Computed values

PET-OMat-S (machine-learned potential) run on monoclinic GaAlNSb in Cc finished: V/N = 18.4 A^3/atom
r²SCAN run on tetragonal MgTa2O6 (magnesium ditantalate) in P4_2/mnm, (001) plane strained biaxially by -1.5% finished: V/N = 11.2 A^3/atom [expt.: unstrained MgTa2O6 (P42/mnm): volume = 11.38 Å³/atom (diffraction)]
rVV10 run on hexagonal NbHfS4 in P-6m2 finished: V/N = 21.3 A^3/atom
PBEsol run on monoclinic CaZrGe2O7 in C2 finished: V/N = 13.4 A^3/atom